DFT results

Ag3TiF7 in R3m, -2% uniaxial strain along [11-20] by DFT (r2SCAN) → volume 13.2 Å^3/atom
rhombohedral LaLu4AgS8 in R3m by LC-ωPBE → volume 25.4 Å^3/atom
rhombohedral Lu2Ru3Pt in R-3m by hybrid DFT (HSE06) → volume 17.2 Å^3/atom
cubic perovskite calcium metastannate by DFT (LDA) → volume 12.6 Å^3/atom [observed: volume 10.97 Å³/atom (diffraction)]
cubic V6SnSb in Pm-3 by SOGGA11 → volume 15.9 Å^3/atom
Cr3Si-type Mo3Sn, (110) biaxial strain, ε = -0.8% by DFT (PBEsol) → volume 16.1 Å^3/atom
orthorhombic SrAgIn in Imm2 by N12 → volume 27.0 Å^3/atom
tetragonal BaAu2In2 in I4/mmm by HSE12s → volume 26.6 Å^3/atom [observed: BaAu2In2 (Pnma): volume 25.51 Å³/atom (293 K, diffraction)]